FeCo$_{2}$PtN (P4/mmm, #123), under biaxial strain of +1% in the (001) plane
functional: DFT-PBEsol
volume: 10.8 Å³ per atom

platinous oxide (P4$_{2}$/m, #84)
functional: MACE-MPA-0 (machine-learned potential)
volume: 12.4 Å³ per atom
lab value: PtO (P42/mmc): volume 12.34 Å³/atom (diffraction)